Computed values

r²SCAN+rVV10 predicts that iridium tungsten selenide (IrWSe5) (P21) has a density of 8.61 g/cm³, an energy above competing phases of 54 meV/atom, a cohesive energy of 4.62 eV/atom and a states at Fermi level of 0.16 per eV per atom.
r2SCAN meta-GGA gives SnZnAu3Fe3Mo (P3m1) a density of 12.31 g/cm³, an energy above competing phases of 222 meV/atom, a cohesive energy of 3.71 eV/atom and a states at Fermi level of 0.36 per eV per atom.
r2SCAN meta-GGA predicts that CoPd2Be3 (P-3m1) has a density of 8.00 g/cm³, an energy above competing phases of 33 meV/atom, a cohesive energy of 4.49 eV/atom and a states at Fermi level of 0.18 per eV per atom.
r²SCAN+rVV10 predicts that a (0001) slab of indium tin telluride (InSnTe) (R-3m) has an ionization energy of 4.91 eV.
r²SCAN+rVV10 gives copper tin arsenide (CuSn3As5) (Cm) a formation energy of -0.06 eV/atom.
r2SCAN meta-GGA gives Ag4CdFe2SnO8 (C2/m) a shear modulus of 32 GPa and a Young's modulus of 89 GPa.
r2SCAN meta-GGA predicts that magnesium aluminum oxide (MgAl2O4) (I-42m) (remark: without LO-TO splitting) has a highest zone-center phonon frequency of 721 cm-1. When MgAl2O4 (cubic spinel, Fd-3m) is measured, the highest zone-centre phonon is 768 cm⁻¹ (single crystal, confocal Raman).
r2SCAN meta-GGA gives Mn2NdGeSi (I4mm) (remark: 4f moments left out) a largest atomic moment of 3.54 μB, a magnetisation of 0.00 T, a size of the spin polarisation at Fermi level of 0.00 % and a lead of parallel spins over the best other order of -80 meV per magnetic atom.
r2SCAN meta-GGA predicts that iron cobalt germanide (Fe14CoGe) (Cmmm) has a largest atomic moment of 2.82 μB, a magnetisation of 2.39 T, a size of the spin polarisation at Fermi level of 39 % and a lead of parallel spins over the best other order of 98 meV per magnetic atom.
G₀W₀@r²SCAN predicts that Ge-fresnoite (TiBa2Ge2O8) (P4bm) has a least direct gap by G0W0 from r2SCAN of 6.35 eV and an excess of the least direct gap over the band gap by G0W0 from r2SCAN of 0.09 eV.
r²SCAN+U+rVV10 gives Fe2(SO4)2(OH)2·7H2O (P1) a largest atomic moment of 4.05 μB, a magnetisation of 0.00 T and a lead of parallel spins over the best other order of -58 meV per magnetic atom.
r2SCAN meta-GGA gives tungsten beryllium carbide (WBeC) (Pnma) a density of 12.54 g/cm³, a cohesive energy of 6.25 eV/atom and a states at Fermi level of 0.109 per eV per atom.
r2SCAN meta-GGA predicts that lanthanum yttrium oxide (LaYO3) (Ibca) has a net magnetic moment of 0.00 μB/atom.
r2SCAN meta-GGA gives zinc niobium fluoride (ZnNbF6) (P63/mmc) a density of 3.53 g/cm³, an energy above competing phases of 76 meV/atom and a cohesive energy of 4.59 eV/atom.
r2SCAN meta-GGA gives intermetallic ScPt2Ga (Fm-3m) a formation energy of -1.01 eV/atom.
r2SCAN meta-GGA predicts that strontium ruthenium oxide (SrRu2O6) (P-31m) has a shear modulus of 43 GPa and a Young's modulus of 113 GPa.
r2SCAN meta-GGA gives Li3Be2(PO4)F4 (C2) (no spin) a density of 2.70 g/cm³ and a cohesive energy of 5.16 eV/atom.
vdW-DF3-opt2 predicts that Ge2Sb2Te2Se3 (P3m1) has a density of 6.01 g/cm³ and an energy above competing phases of 30 meV/atom.
r2SCAN meta-GGA predicts that ScCaCF (Pmmn) has a formation energy of -1.83 eV/atom.
r2SCAN meta-GGA predicts that palladium hydride (Pd4H3) (Pm-3m) has a volume of 9.6 Å³/atom.
r2SCAN meta-GGA gives intermetallic Ti4MnGa3 (P4/mmm) a bulk modulus of 100 GPa.
r2SCAN meta-GGA gives cobalt iron oxide (CoFe3O6) (R3) a largest atomic moment of 3.73 μB, a magnetisation of 0.61 T and a lead of parallel spins over the best other order of -256 meV per magnetic atom.
r²SCAN+U gives cobalt aluminum oxide (CoAlO3) (C2/m) a volume of 9.3 Å³/atom.
r2SCAN meta-GGA predicts that molybdenum iron silicide (MoFeSi) (Ama2) has a volume of 12.3 Å³/atom.
r2SCAN meta-GGA predicts that iridium silicide (Ir4Si3) (I4/mmm) has a volume of 13.4 Å³/atom.
r2SCAN meta-GGA gives GeIrO4 (Cmmm) a density of 9.02 g/cm³, an energy above competing phases of 99 meV/atom, a cohesive energy of 5.01 eV/atom and a states at Fermi level of 0.24 per eV per atom.
r²SCAN+rVV10 predicts that a (0001) slab of intermetallic MgZnBi (P-3m1) has a work function of 4.17 eV.
r2SCAN meta-GGA gives calcium nickel selenide (CaNi3Se4) (Imm2) a net magnetic moment of 0.00 μB/atom.
r2SCAN meta-GGA gives a (111) slab of titanium niobium iron antimonide (Ti3NbFe6Sb4) (Cmm2) a surface energy of 1.47 J/m2.
r²SCAN+rVV10 predicts that yttrium magnesium zirconium telluride (Y2MgZrTe6) (P2) (spin polarisation off) has a volume of 32.4 Å³/atom.
r2SCAN meta-GGA gives Al3SbO6 (Cmc21) a formation energy of -2.83 eV/atom.
r²SCAN+U+rVV10 predicts that CrVF7 (Cm) (remark: the magnetic order is undecided) has a largest atomic moment of 2.37 μB, a magnetisation of 0.22 T, a size of the spin polarisation at Fermi level of 100 % and a lead of parallel spins over the best other order of -6 meV per magnetic atom.